Simulation summary

formula & symmetry & case & method & remark & result & lab value \\
\hline
(0 1 1) SrPd2Al surface & #62 & - & r2SCAN & - & work function 2.15 eV & - \\
Ca2Mg7 & #166 & - & r2SCAN & - & bulk modulus 33 GPa & - \\
dolomite-type MgCd(CO3)2 & R-3 & - & r2SCAN+rVV10 & - & calculated band gap 4.46 eV & - \\
(1 1 -1) AuRuTe4 surface & #10 & - & r2SCAN & - & work function 4.98 eV & - \\
CaGeSe2 & #166 & neutral germanium vacancy defect & r2SCAN+rVV10 & - & change of the net moment by a vacancy 0.00 μB & - \\
Bi3IrO7 & #63 & - & r2SCAN & the magnetic order is undecided & largest atomic moment 0.29 μB; magnetisation 0.06 T; size of the spin polarisation at Fermi level 14 %; lead of parallel spins over the best other order -1 meV per magnetic atom & - \\
dititanium nitride (Ti2N) & #63 & (1 3 0) slab & r2SCAN & - & surface energy 1.85 J/m² & - \\
Sc4Ru3Ga & R-3m & - & r2SCAN & - & bulk modulus 135 GPa & - \\
HfZrN2 & R-3m & (10-14) surface & the study of adsorption in BEEF-vdW (on RPBE's structures) & - & spread of the adsorption energy of O over BEEF-vdW's ensemble 0.38 eV & - \\
TlSe-type TlInS2 & I4/mcm & - & r2SCAN & - & electronic permittivity by r2SCAN 6.89 & TlInS2 (C2/c): electronic permittivity = 6.55 (in the basal plane, 300 K, Wemple-DiDomenico fit to the visible and near-infrared index) \\
(12-32) Sr4ZrO6 surface & #167 & - & r2SCAN & - & surface energy 1.02 J/m² & - \\
Ca2GdO3 & #71 & - & r2SCAN+rVV10 & - & density 5.70 g/cm³; energy above competing phases 79 meV/atom; cohesive energy 6.03 eV/atom; states at Fermi level 0.21 per eV per atom & - \\
BaBi2O4 & #12 & - & r2SCAN+rVV10 & - & density 7.78 g/cm³; energy above competing phases -11 meV/atom; cohesive energy 4.52 eV/atom & - \\
Ti7V(CO3)16 & #2 & - & r2SCAN & - & bulk modulus 37 GPa & - \\
AgBi3Ge6O18 & #1 & - & r2SCAN & - & net moment 0.00 μB per atom & - \\
(1 0 2) ZrPd2Si2 surface & #139 & - & r2SCAN & - & surface energy 1.63 J/m² & - \\